Mo8O23 (P2/c): theory against experiment

Volume
- expt.: 14.21 Å³/atom (diffraction)
- calculated, r²SCAN+U: 14.33 Å³/atom

Formation energy
- expt.: -5823.8 kJ/mol, or -1.9471 eV/atom (formation enthalpy, 298 K)
- calculated, r²SCAN+U: -1.919 eV/atom